Calculated properties

crystal; space group; case; theory; volume [Å³ per atom]; experiment
rock-salt PZr; -; -; PBEsol; 17.9; volume 18.30 Å³/atom (diffraction)
tetragonal Ag2BaGe2; I4/mmm, tetragonal; -; r2SCAN; 23.0; volume 22.42 Å³/atom (diffraction)
Pb3ZnSTe2Se; Pm; -; r2SCAN; 31.4; -
VPd7; I4/mmm; +1% uniaxial strain along [110]; HISS; 14.6; -